We ran PBE0 on ordered CuAl0.5Ga0.5O2 (P-3m1, #164) and found that its calculated Eg is 3.69 eV. Experimentally, CuAl0.5Ga0.5O2 (alloy, R-3m) has a band gap of 2.84 eV (optical absorption). We ran HSE06 hybrid DFT on AlIrRuTi (P4mm, #99) (external pressure of 3 GPa) and found that its calculated Eg is 0.00 eV.